{"formula": "PdCo₄Mn₃", "sg": "Amm2", "xc": "r²SCAN", "magnetic moment per atom [Bohr magnetons per atom]": 2.33}
{"formula": "ZnIrLiH₆", "sg": "F4̄3m", "xc": "r²SCAN", "magnetic moment per atom [Bohr magnetons per atom]": 0.00}
{"formula": "Co3RhSi2", "sg": "R-3m", "xc": "r²SCAN", "remark": "the magnetic order is undecided", "magnetic moment per atom [Bohr magnetons per atom]": 0.61}
{"formula": "Mn3RuH", "sg": "P4/mmm", "xc": "r²SCAN", "magnetic moment per atom [Bohr magnetons per atom]": 0.89}
{"formula": "MgCaBaTe₃", "sg": "Cmcm", "xc": "r²SCAN", "magnetic moment per atom [Bohr magnetons per atom]": 0.00}
{"formula": "W₂V", "sg": "Fmmm", "xc": "r²SCAN", "magnetic moment per atom [Bohr magnetons per atom]": 0.00}
{"formula": "SnMnIr₂", "sg": "Pmmm", "xc": "r²SCAN", "magnetic moment per atom [Bohr magnetons per atom]": 0.00}
{"formula": "SnGeSe₃", "sg": "C2/m", "xc": "rev-vdW-DF2", "magnetic moment per atom [Bohr magnetons per atom]": 0.00}
{"formula": "AuPdGd₂Se₅", "sg": "P1̄", "xc": "r2SCAN+rVV10", "remark": "the magnetic order is undecided", "magnetic moment per atom [Bohr magnetons per atom]": 0.01}
{"formula": "Ni3PdO4", "sg": "Cmmm", "xc": "r²SCAN", "magnetic moment per atom [Bohr magnetons per atom]": 0.00}
{"formula": "BiLiO₂", "sg": "P4/nmm", "xc": "r²SCAN", "magnetic moment per atom [Bohr magnetons per atom]": 0.00}
{"formula": "Al₁₆Cd₂₅Ca₇As₁₆S₃₂", "sg": "R3m", "xc": "r2SCAN+rVV10", "magnetic moment per atom [Bohr magnetons per atom]": 0.00}
{"formula": "AlO(NO3)", "sg": "Pcca", "xc": "r2SCAN+rVV10", "magnetic moment per atom [Bohr magnetons per atom]": 0.00}
{"formula": "HfAg₂O₃", "sg": "P6₃cm", "xc": "r²SCAN", "magnetic moment per atom [Bohr magnetons per atom]": 0.00}
{"formula": "L10 iron palladium", "lab value": "Fe0.5Pd0.5 (alloy, Fm-3m): saturation moment per atom 1.604 μB", "xc": "r²SCAN", "magnetic moment per atom [Bohr magnetons per atom]": 1.75}
{"formula": "PdCoSr", "sg": "P2₁/m", "xc": "r²SCAN", "remark": "the magnetic order is undecided", "magnetic moment per atom [Bohr magnetons per atom]": 0.64}
{"formula": "TaInN", "sg": "Cmc2₁", "xc": "r²SCAN", "magnetic moment per atom [Bohr magnetons per atom]": 0.00}
{"formula": "Zr3Co3Ge2P", "sg": "P-62m", "xc": "r²SCAN", "magnetic moment per atom [Bohr magnetons per atom]": 0.00}
{"formula": "FeGe₂ (iron digermanide)", "sg": "P4/mmm", "xc": "r²SCAN", "magnetic moment per atom [Bohr magnetons per atom]": 0.61}
{"formula": "MoNbTi₂", "sg": "Immm", "xc": "r²SCAN", "magnetic moment per atom [Bohr magnetons per atom]": 0.00}
{"formula": "SnCrV", "sg": "P4/nmm", "xc": "r²SCAN", "magnetic moment per atom [Bohr magnetons per atom]": 0.00}
{"formula": "V₂NbLaSe₅", "sg": "P1", "xc": "r2SCAN+rVV10", "magnetic moment per atom [Bohr magnetons per atom]": 0.00}
{"formula": "SiN2", "sg": "I-4m2", "xc": "r²SCAN", "magnetic moment per atom [Bohr magnetons per atom]": 0.00}
{"formula": "BiCuTiO4", "sg": "Pca21", "xc": "r2SCAN+rVV10", "magnetic moment per atom [Bohr magnetons per atom]": 0.00}
{"formula": "YMn4Sn", "sg": "F-43m", "xc": "r²SCAN", "magnetic moment per atom [Bohr magnetons per atom]": 0.00}
{"formula": "ordered CaSn₀.₅Si₀.₅Te₃", "sg": "C2/m", "xc": "r²SCAN", "magnetic moment per atom [Bohr magnetons per atom]": 0.00}
{"formula": "PdMnGe₂", "sg": "P2₁", "xc": "r²SCAN", "magnetic moment per atom [Bohr magnetons per atom]": 0.00}
{"formula": "V₃BN₄", "sg": "P6₃mc", "xc": "r²SCAN", "magnetic moment per atom [Bohr magnetons per atom]": 0.00}
{"formula": "Cu₂CTe₃", "sg": "P1", "xc": "r2SCAN+rVV10", "magnetic moment per atom [Bohr magnetons per atom]": 0.00}
{"formula": "TaW2N5", "sg": "Pc", "xc": "r²SCAN", "magnetic moment per atom [Bohr magnetons per atom]": 0.00}
{"formula": "Ta3V", "sg": "C2/m", "xc": "r²SCAN", "magnetic moment per atom [Bohr magnetons per atom]": 0.00}
{"formula": "Ag₅KTe₃", "sg": "P4₂/mnm", "xc": "r2SCAN+rVV10", "magnetic moment per atom [Bohr magnetons per atom]": 0.00}